Simulation summary

| Formula | Symmetry | System | Functional | Remark | Volume per atom [Å3/atom] | measured |
|---|---|---|---|---|---|---|
| Al1 As1 B3 P3 | #38 | at 4.5 GPa | OFR2 | - | 13.9 | - |
| 8H-SiC | P63mc | at 2.5 GPa | PET-OMat-S (machine-learned potential) | - | 10.4 | SiC (8-layer polytype, P63mc) at ambient pressure: volume = 10.34 Å³/atom (diffraction) |
| SrCaRuH6 | F-43m | - | r2SCAN | - | 11.3 | - |
| Br4 In2 K1 Na1 | #10 | - | HSE06 | - | 35.0 | - |
| Mg5S3Se2 | Cm | +2.4% biaxial strain in the (001) plane | r2SCAN | - | 24.5 | - |
| C6 Hf1 Nb2 Ta3 | #156 | - | MACE-MPA-0 (machine-learned potential) | - | 11.4 | - |
| Ni2 Rh1 Sc1 | #123 | - | HSE12 | doubtful: it relaxed to a cell whose proportions differ from the given one's by over 8% | 13.9 | - |
| Ag3 F1 O4 S1 | #215 | at 16 GPa | HSE06 | - | 12.1 | - |
| Al1 Nb1 Ti1 | #194 | - | PBEsol | - | 16.3 | - |
| L11 PtAg | - | - | r2SCAN | - | 16.0 | - |
| Ag1 Ba1 Na1 Pb1 Se4 | #82 | - | HSE06 | - | 30.0 | - |
| KCuO | Cmcm | - | HSE03 | - | 22.0 | KCuO (I-4m2): volume = 19.82 Å³/atom (diffraction) |
| ICl3 | P-1 | - | PBEsol+D3 | - | 26.2 | volume = 30.47 Å³/atom (diffraction) |
| MgCN2 | C2/m | - | PBEsol | - | 10.8 | - |
| Hf1 N2 Sc2 | #166 | - | BEEF-vdW | - | 14.3 | - |
| potassium calcium bromide | #63 | - | HSE06 | - | 33.2 | - |
| Ca1 In2 Pt4 Y1 | #187 | - | N12 | - | 20.0 | - |
| In1 N1 Ti2 | #194 | - | r2SCAN | - | 14.3 | - |
| S2 Sc3 Se2 | #12 | +3% biaxial strain in the (001) plane | r2SCAN | - | 22.3 | - |
| Y3AlC | Pm-3m | - | PET-OMAD-S (machine-learned potential) | - | 22.6 | - |
| Cu2 K2 S4 Th1 | #12 | at 1.5 GPa | HSE06 | - | 22.6 | - |
| Cu1 Mg6 Pd2 | #164 | - | r2SCAN | - | 17.4 | - |
| La2PdGe | Amm2 | - | PBEsol | - | 25.4 | - |
| ordered TaGe0.75Sn0.25 | #160 | - | HSE12 | - | 19.3 | - |
| Hf3 N1 | #182 | - | LDA | - | 16.5 | - |
| ordered Ge0.2Si0.8C | #119 | - | PBEsol | - | 10.6 | - |
| LuY2N3 | Imm2 | - | AM05 | - | 17.4 | - |
| Ag1 Ga1 Hg2 S4 | #121 | +1% biaxial strain in the (001) plane | r2SCAN | - | 23.8 | - |
| Fe3Al2Si | P4/mmm | - | BEEF-vdW | doubtful: it relaxed to a cell whose proportions differ from the given one's by over 8% | 11.4 | - |
| cubic lanthanum ferrite | #221 | - | TM | doubtful | 11.3 | LaFeO3 (Pnma): volume = 12.11 Å³/atom (diffraction) |
| Ti2ZnN MAX phase | - | +1% biaxial strain in the (0001) plane | PET-MAD-S 1.6 (machine-learned potential) | - | 13.0 | - |
| Ba1 Cl1 N1 Sr1 | #160 | - | r2SCAN | - | 25.3 | - |